First-principles data

MgMnO2(OH)2 [C2/m, No. 12] by DFT (PBE) → ρ 3.36 g/cm³, ΔE vs. competing phases -1 meV per atom, E_coh 4.54 eV per atom
Th2RuSi3 [Fmmm, No. 69] by DFT (PBE) → ρ 8.72 g/cm³, ΔE vs. competing phases -28 meV per atom, E_coh 6.32 eV per atom, density of states at the Fermi level 0.54 per eV per atom
K2Ag2F5 [Pmn2_1, No. 31] by DFT (r2SCAN) (remark: the magnetic order is undecided) → magnetization M 0.03 μ_B/atom
NiWN2 [Cmcm] by DFT (PBE) → ρ 11.66 g/cm³, ΔE vs. competing phases 174 meV per atom, E_coh 6.03 eV per atom, density of states at the Fermi level 0.21 per eV per atom
Si2ON2 [I4/m, No. 87] by DFT (r2SCAN) → magnetization M 0.00 μ_B/atom
Pb3Br2F4 [I4/mmm, No. 139] by DFT (r2SCAN) → computed E_gap 3.41 eV
LuAgF4 [P3] by hybrid DFT (HSE06) → mean atomic volume 12.8 Å³ per atom
CsAg2TaS4 [Ama2, No. 40] by r2SCAN+rVV10 → magnetization M 0.00 μ_B/atom
Hg2Zn2OF6 [Fd-3m, No. 227] by DFT (r2SCAN) → ε_∞ (r2SCAN) 3.43
Cs3PO3S [P2_1/m, No. 11] by DFT (r2SCAN) → ρ 4.01 g/cm³, ΔE vs. competing phases 33 meV per atom, E_coh 4.19 eV per atom
B2 LuRh by DFT (r2SCAN) → K_0 135 GPa
MnCuAuAl [F-43m] by DFT (r2SCAN) → heat of formation -0.29 eV per atom
PNCl2 [Ama2, No. 40] by hybrid DFT (HSE06) → computed E_gap 5.26 eV
BaS2 [C2/c] by DD-r2SCANH with spin-orbit coupling → computed E_gap 3.41 eV; vs experiment: BaS2 (C2/c): band gap 2.72 eV (nanostructure, diffuse reflectance)
c-C3N4, spin polarization neglected by DFT (r2SCAN) → mean atomic volume 5.7 Å³ per atom
LiNi5O5F [P4/mmm, No. 123] by r2SCAN+U → mean Li extraction potential from full to zero Li content 4.66 V